First-principles data

At the DFT (LDA) level, a (100)-oriented ferroelectric orthorhombic zirconia surface (7.8 Å thick film) shows an E_surf of 1.64 J/m^2. In the lab, ZrO2 (amorphous) shows a mean surface energy of 0.7 J/m² (surface enthalpy, derived from experimental data).
According to DFT (LDA), a (100)-oriented SnSrP surface in P4/nmm (6.5 Å thick film) has a calculated band gap Eg of 0.00 eV. As measured, bulk SnSrP (P4/nmm) has a band gap of 0 eV (a metal, no gap).
According to PBEsol0, Cd3S2Se in P3m1 has a calculated largest eigenvalue gap in the neighborhood of the Fermi level of 2.263 eV and a calculated electronic gap between occupied and empty levels of 2.263 eV.
According to DFT (LDA), a fluorine dopant on an oxygen site in a sheet of tin monoxide (SnO) (1-in-18 replacement) (remark: doubtful) has an E_vac − EF of 2.80 eV.
At the LAK level, a neutral oxygen vacancy defect (next to 1 Nb and 2 Ru) in NbRuO4 in Cmmm (24-atom supercell, referenced to the pure elements) (remark: doubtful: it includes the strain energy of another functional's geometry) shows a formation energy of 4.19 eV.
At the TPSS level, a sheet of Hf2ZrS2Se4 in Cm (2 layers) shows a harmonic mean of the directional hole effective masses of 0.211 mₑ.
According to DFT-r2SCAN, a (11-20)-oriented NiTeSe surface in P3m1 (3.7 Å thick film) has an E_surf of 0.38 J/m^2.
According to AM05, a (110)-oriented Zn3SO2 surface in Cmc21 (10.2 Å thick film) has an E_vac − E_CBM of 4.38 eV.
At the DFT-PBEsol level, C15 Pt2La shows a volume per atom of 19.4 A^3/atom. When it is measured, the volume is 19.58 Å³/atom (diffraction).
At the DFT (LDA) level, a (100) film of SnSb (about 9 Å thick) shows an E_vac − EF of 4.48 eV.
According to DFT-PBE, a (11-20)-oriented Al6NiRu surface in P-6m2 (10.4 Å thick film) has a mean density of states in a window of roughly ±0.2 eV centred on EF of 0.309 states/eV per atom.
According to DFT-r2SCAN, Ni3Co6VTa2 in R3m (remark: doubtful) has a mean density of states in a window of roughly ±0.4 eV centred on EF of 0.539 states/eV per atom, a spin polarisation in the vicinity of the Fermi level of -47.23 %, a highest spin moment of any atom of 1.118 μB and a mixing energy relative to VCo2Ni and TaCo2Ni in the R-3m structure of 13.60 meV/atom.
According to DFT-PBE, the (11-20) surface of PbSnSTe in R3m (6.6 Å film) has an E_surf of 0.33 J/m^2.
According to DFT (LDA), ordered Ta0.5Nb0.5C in P4/mmm has a mean density of states in a window of roughly ±0.2 eV centred on EF of 0.333 states/eV per atom and an average band velocity magnitude at EF of 8.703 10⁵ m/s.
At the PBE0@PBE level, ordered Ga0.5Al0.5N in P3m1 shows a calculated band gap Eg of 4.86 eV.
According to DFT-r2SCAN, In3P2Sb in Imm2 has a lattice constant a of 4.322 Å, a lattice parameter b of 12.98 Å, a c lattice constant of 6.117 Å, a calculated density of 5.113 g/cm³, a mean nearest-neighbor separation of 2.600 Å and an average distance from Sb to its 4 nearest neighbors of 2.800 Å.
According to DFT-r2SCAN, a barium dopant on a potassium site in potassium zirconate (K2ZrO3) in Pnma (1-in-8 replacement) has a lattice constant a of 5.886 Å, a lattice parameter b of 10.50 Å, a c lattice constant of 7.053 Å, an average bond length at the dopant site (6 nearest neighbors) of 2.754 Å and a relative change in volume per atom of 1.751 %.
According to DFT-PBEsol, a (010)-oriented ordered Mg0.5Zn0.5O surface in Pmmn (8.5 Å thick film) has a mean nearest-neighbor separation of 2.102 Å, a distance between the top and bottom atomic planes of the slab of 6.449 Å and a shortest interatomic distance d_min of 2.074 Å.
According to HSE03, a neutral hydrogen vacancy defect (site 1 of 2) in CuH2AsO4 in Pna21 (32-atom simulation cell) has a calculated largest eigenvalue gap in the neighborhood of the Fermi level of 1.244 eV, a calculated electronic gap between occupied and empty levels of 0.000 eV, a total magnetic moment per cell of 1 μB and a highest spin moment of any atom of 0.471 μB.
At the r²SCAN+rVV10 level, ordered Sb2Se0.5Te2.5 in C2/m shows a calculated electronic gap between occupied and empty levels of 0.000 eV.
At the DFT-r2SCAN level, a neutral As vacancy in Cd2AsP3 in C2 (24-atom cell, from the pure elements) (remark: doubtful: it includes the strain energy of another functional's geometry) shows a formation energy of 2.20 eV.
According to DFT-PBE, the (10-10) surface of AgTiGe in P-62m (17.5 Å film) has a mean nearest-neighbor separation of 2.618 Å, a distance between the top and bottom atomic planes of the slab of 15.78 Å and a shortest interatomic distance d_min of 2.520 Å.
At the WC level, a neutral bismuth vacancy defect in tetrarooseveltite (bismuth arsenate) (24-atom simulation cell) (remark: doubtful: the moment doesn't fit the electron count, so bands are partly filled on this k-mesh) shows a total magnetic moment per cell of 1.388 μB and a highest spin moment of any atom of 0.185 μB.
According to DFT-PBE, a (110)-oriented TaTiC2 surface in P4/mmm (11.0 Å thick film) has an E_surf of 1.55 J/m^2.
According to PET-OMat-S (machine-learned potential), Zn substituting for Al in BaAlGe in P-6m2 (under +2.25% of biaxial strain in the (0001) plane (on the ordered crystal's own axes), 1 in 8) has an energy of substitution of -0.16 eV.
At the PET-OMat-S (machine-learned potential) level, a tantalum dopant on a molybdenum site in MoWS3Se in P3m1 (1-in-4 replacement) (remark: doubtful: it includes the strain energy of another functional's geometry) shows an energy of substitution of -0.59 eV.
At the r²SCAN+D4 level, a sheet of AlOF in Pmmn (2 layers) shows an E_vac − E_CBM of 1.88 eV.
According to DFT-PBEsol, a neutral nitrogen vacancy defect in rock-salt scandium nitride (Sc-rich limit, 32-atom supercell) has a formation energy of -0.62 eV.
At the DFT-r2SCAN level, zinc-blende BP in F-43m shows a volume per atom of 11.7 A^3/atom. In the lab, it shows a volume of 11.77 Å³/atom (diffraction).
At the DFT-PBEsol level, an indium dopant on a cadmium site in ordered Cd0.25Zn0.75Se in P-43m (1-in-4 replacement) shows a lattice constant a of 5.775 Å, an average bond length at the dopant site (4 nearest neighbors) of 2.633 Å and a relative change in volume per atom of 1.566 %.
At the DFT-HSE06 level, a (11-20)-oriented ordered SnS0.5Se0.5 surface in R-3m (8.4 Å thick film) shows a calculated band gap Eg of 1.46 eV.
At the DFT (LDA) level, In2Ti4CN in P-3m1 shows a mean density of states in a window of roughly ±0.4 eV centred on EF of 0.421 states/eV per atom.